Gd2YMg3AgAu2 (Amm2)
functional: r2SCAN
Ag 4d electron count per atom (filled states): 9.8
occupied Ag 4d band center relative to the Fermi level: -5.45 eV
Au 5d electron count per atom (filled states): 9.6
occupied Au 5d band center relative to the Fermi level: -5.11 eV

α-GaPO4 (P3121)
functional: GW (G₀W₀@r2SCAN)
calculated band gap: 8.31 eV
expt.: band gap 7.1 eV

Ir5In2Sn5 (I4mm)
functional: r2SCAN
optical dielectric constant (real part, 633 nm): 8.4
optical dielectric constant (imaginary part, 633 nm): 16

hexagonal nickel monoselenide (No. 194)
functional: r2SCAN
ΔE to next VB (same spin): 0.00 eV

Lu2Pd2O7 (No. 227)
functional: r2SCAN
formation energy relative to the convex hull: 0.0 meV/atom
energy of cohesion: 5.47 eV per atom
ρ_calc: 8.87 g/cm^3

Ca2MnTiO6 (No. 87)
functional: HSE06
largest magnitude of the magnetisation integrated over one Mn-centred atomic sphere: 2.56 μ_B

Ba2ZnSb (No. 38)
functional: r2SCAN+rVV10
principal component of the electric field gradient at the zinc site: -1.76 ×10²¹ V/m²
EFG asymmetry parameter η at the Zn site: 0.45
abs(C_Q) for Zn: 5.19 MHz
highest zero-field quadrupole resonance frequency of the Zn nuclei: 1.50 MHz
principal component of the electric field gradient at the antimony site: -11.0 ×10²¹ V/m²
EFG asymmetry parameter η at the Sb site: 0.52

RhPtP (F-43m)
functional: r2SCAN
L* (CIELAB colour): 78
a*: -7
CIELAB b*: 14
C*_ab: 16

Mg2In3Sn2 (No. 2)
functional: r2SCAN
Fermi-level DOS projected onto In 5s orbitals (per eV per In atom): 0.14
Fermi-level DOS projected onto In 5p orbitals (per eV per In atom): 0.34
Fermi-level DOS projected onto Sn 5s orbitals (per eV per Sn atom): 0.089
Fermi-level DOS projected onto Sn 5p orbitals (per eV per Sn atom): 0.43

La2AuGa12 (P4/nbm)
functional: r2SCAN
Fermi-level DOS projected onto La 5d orbitals (per eV per La atom): 0.41
Fermi-level DOS projected onto La 4f orbitals (per eV per La atom): 0.14
Fermi-level DOS projected onto Au 5d orbitals (per eV per Au atom): 0.069
Fermi-level DOS projected onto Ga 4s orbitals (per eV per Ga atom): 0.061
Fermi-level DOS projected onto Ga 4p orbitals (per eV per Ga atom): 0.17

Na2NbO2(AsO4) (C2/c)
functional: r2SCAN + spin-orbit coupling
spin-splitting energy ΔE (VB): 0.00 meV
linear-in-k valence-band spin-splitting parameter: 0.00 eV Å
conduction band spin-splitting energy: 0.00 meV
spin-splitting parameter α of the conduction band: 0.00 eV Å

C11H10N4O3 (No. 2)
functional: r2SCAN+rVV10
shear modulus: 7.6 GPa
Young's modulus: 19.9 GPa
Poisson's ratio: 0.32
ρ_calc: 1.58 g/cm^3
modulus of hydrostatic compression: 14.7 GPa
universal elastic anisotropy (A_U): 13

LaPdIn (No. 189)
functional: r2SCAN
elastic modulus c11: 106 GPa
elastic modulus c12: 57.0 GPa
elastic modulus c13: 74.5 GPa
elastic modulus c33: 96.3 GPa
elastic modulus c44: 37.9 GPa

Ba2Au3In6 (No. 189)
functional: r2SCAN
wavelength at the reflectance minimum: 390 nm
reflectance at the dip minimum: 54 %

Rb(H2SeO3)(HSeO3) (P212121)
functional: r2SCAN shifted to the HSE06 gap
refractive index n_a at 589 nm: 1.76
refractive index n along [010] at λ = 589 nm: 1.69
refractive index n_c at 589 nm: 1.70

SrRu2C2 (No. 70)
functional: r2SCAN
avg. Im ε_inter for λ from 800 to 2500 nm: 20

Mg2Pd6P (No. 71)
functional: r2SCAN
remark: elastically unstable
ρ_calc: 8.30 g/cm^3

Rb2LiCmI6 (No. 225)
functional: r2SCAN+rVV10 shifted to the HSE06 gap
energy at which direct absorption first reaches 10 per micrometre: 5.04 eV
linear absorption coefficient (direct transitions, 589 nm): 0.00 per μm
ideal solar cell efficiency for a 0.5 μm thick absorber with direct absorption only: 0.0 %

SnTeSe3 (No. 186)
functional: r2SCAN+rVV10
optical absorption per unit volume of a small spherical particle in water between 400 and 700 nm: 9.6 μm²/μm³
optical absorption per unit volume of a small spherical particle in water between 700 and 1350 nm: 2.9 μm²/μm³

K3Pa2PuTe6 (No. 12)
functional: r2SCAN+rVV10
K 3p electron count per atom (filled states): 6.0
occupied K 3p band center relative to the Fermi level: -15.20 eV
Pa 6d electron count per atom (filled states): 2.5
Pa 5f electron count per atom (filled states): 1.9
occupied Pa 5f band center relative to the Fermi level: -0.84 eV
Pu 6d electron count per atom (filled states): 2.0

Tl3NiMn2F9 (P-3m1)
functional: r2SCAN+U shifted to the HSE06 gap
long-wavelength index of refraction: 1.80
high-frequency relative permittivity: 3.23
n(589 nm): 1.83
double refraction at long wavelengths: 0.000
birefringence at a wavelength of 589 nm: 0.000
reciprocal dispersive power: 34

Rh3PdGa2 (No. 26)
functional: r2SCAN
N(E_F): 0.65 per eV per atom

V4Ru3Pt2 (No. 12), 99Ru Mössbauer spectrum
functional: r2SCAN
mean isomer shift δ with respect to metallic ruthenium: 0.00 mm/s

YPdP (No. 62)
functional: r2SCAN
average QTAIM charge of Y: 1.75 e
average QTAIM charge of Pd: -0.52 e
average QTAIM charge of P: -1.23 e

Nb2PdPt (No. 65)
functional: r2SCAN
abs(C_Q) for Pd: 39.7 MHz
highest zero-field quadrupole resonance frequency of the Pd nuclei: 11.6 MHz

RbTl2Ni2F7 (No. 139)
functional: r2SCAN+U
principal component of the electric field gradient at the rubidium site: 0.133 ×10²¹ V/m²
EFG asymmetry parameter η at the Rb site: 0.00
abs(C_Q) for Rb: 0.430 MHz
highest zero-field quadrupole resonance frequency of the Rb nuclei: 0.215 MHz
principal component of the electric field gradient at the thallium site: 2.26 ×10²¹ V/m²
EFG asymmetry parameter η at the Tl site: 0.00

Sc2ZrRh4Zn (No. 166)
functional: r2SCAN
cell volume per atom: 16.0 Å3/atom

CrMnFe (No. 164)
functional: r2SCAN
free-carrier plasma frequency: 2.56 eV
√⟨v_F²⟩: 1.79 ×10⁵ m/s
ρ·λ: 15.7 ×10⁻¹⁶ Ω m²
minimum plasma energy ħω_p: 2.46 eV
maximum plasma frequency: 2.76 eV
ρλ product along the best axis: 14.2 ×10⁻¹⁶ Ω m²

CaNiAs (No. 109)
functional: r2SCAN
Bader volume averaged over Ca sites: 13.4 Å^3
Bader volume averaged over Ni sites: 17.9 Å^3
Bader volume averaged over As sites: 25.7 Å^3

GeO2N (No. 10)
functional: r2SCAN+rVV10
abs(C_Q) for N: 5.62 MHz
highest zero-field quadrupole resonance frequency of the N nuclei: 4.26 MHz

Sn3(AsO4)F3 (No. 146)
functional: r2SCAN
bulk-to-shear modulus ratio: 1.29
v_l: 2.61 km s⁻¹
shear sound velocity: 1.61 km s⁻¹
mean sound speed: 1.78 km s⁻¹
Debye characteristic temperature: 200 K
amorphous limit of the lattice thermal conductivity: 0.47 W m-1 K-1

Ir5CuAl4 (P4/mmm)
functional: r2SCAN
calculated band gap in the presence of spin-orbit coupling: 0.00 eV